DFT results

Q: What does DFT-PBEsol give for Y3Pd2In3 (P-62m)?
A: The density of states within about 0.2 eV of the Fermi level is 0.587 states/eV per atom.

Q: What does hybrid DFT (HSE06) give for CsRbCu2F6 (I422)?
A: The volume is 16.2 Å³ per atom.

Q: What does DFT-PBEsol give for tetragonal TlInSe2 (I4/mcm)?
A: The volume is 27.2 Å³ per atom.
In experiments on TlInSe2 (I4/mcm), the volume is 27.90 Å³/atom (diffraction).

Task: estimate the DFT (r2SCAN) result for RaPdCl6 (R-3m).
Answer: elastic Debye temperature 183.6 K

Task: estimate the r2SCAN+D3(BJ) result for CH4As2O (P-421m) (under 3 GPa) (remark: doubtful).
Answer: mean electron effective mass 0.75 electron masses

Q: What does r2SCAN+D3(BJ) give for As2S2Se (R-3m) (remark: doubtful)?
A: The mean electron effective mass is 0.19 electron masses.

Task: estimate the HSE06+D3(BJ) result for C7H3ClN2O2 (P-1) (under 4.5 GPa).
Answer: mean electron effective mass 3.45 electron masses

Q: What does MEAM (force field) give for MnCo (Cmmm) (remark: not the ground state)?
A: The volume is 11.4 Å³ per atom.